Calculated properties

Q: What does DFT-HSE06 give for rhombohedral KBrCl2 [R-3m, rhombohedral]?
A: The mean atomic volume is 30.2 Å3/atom.

Task: estimate the DFT (LDA) result for RbScZnBr3Cl3 [P1] (remark: doubtful: it includes the strain energy of another functional's geometry).
Answer: RbScZnBr6–RbScZnCl6 mixing energy (P312 endmembers as reference) -0.748 meV atom⁻¹

Q: What does MS-PBEl give for tetragonal Na2AlGaS4 [I-4, tetragonal]?
A: The formation energy per atom is -1.13 eV per atom.

Task: estimate the DFT-HSE06 result for trigonal CsGeP [P3m1, trigonal].
Answer: calculated band gap 0.73 eV

Q: What does rVV10 give for trigonal HgGeS [P3m1, trigonal] ((0001) in-plane biaxial strain of +2.4%)?
A: The mean atomic volume is 26.7 Å3/atom.

Task: estimate the DFT-r2SCAN result for TiAu2 [I4/mmm] (+1.6% uniaxial strain along [100]).
Answer: length of lattice vector c 8.582 Å, mass density 14.50 g/cm3, average nearest-neighbor distance 2.808 Å, shortest center-to-vertex distance in the Au coordination polyhedron 2.808 Å, maximum first-shell Au–neighbour separation r_max 2.880 Å and average strain perpendicular to the loading direction -0.811 %
Experiment gives unstrained TiAu2 (I4/mmm) c = 8.514 Å.

Task: estimate the PET-OMAD-S (machine-learned potential) result for orthorhombic MgHgSe2 [Pmn21, orthorhombic] (remark: without LO-TO splitting).
Answer: highest-frequency Γ mode without LO–TO splitting 252 cm-1

Q: What does r2SCAN+D3(BJ) give for hexagonal GaBNAs [P-6m2, hexagonal] (pressurized to 2 GPa) (remark: doubtful: two programs disagree under rev-vdW-DF2)?
A: The calculated band gap is 0.03 eV.

Task: estimate the DFT-r2SCAN result for calcite-type InBO3 [R-3c, rhombohedral].
Answer: mean atomic volume 10.5 Å3/atom
In experiments on it, the volume is 10.36 Å³/atom (296 K, diffraction).

Q: What does DFT-PBEsol give for orthorhombic Sr2Mg2PdPtSi4 [C222, orthorhombic] ((100) in-plane biaxial strain of +1.5%)?
A: The lowest optical-branch frequency at the BZ center (negative for an imaginary mode) is 80.72 cm-1.

Q: What does DFT-r2SCAN give for triclinic LuZn2SbSO5 [P1, triclinic]?
A: The electron effective mass is 0.28 m_e.

Q: What does DFT-r2SCAN give for tetragonal K2AgOI [P4/mmm, tetragonal] (remark: doubtful)?
A: The hole effective mass m_h* harmonically averaged over directions is 1.593 m_e.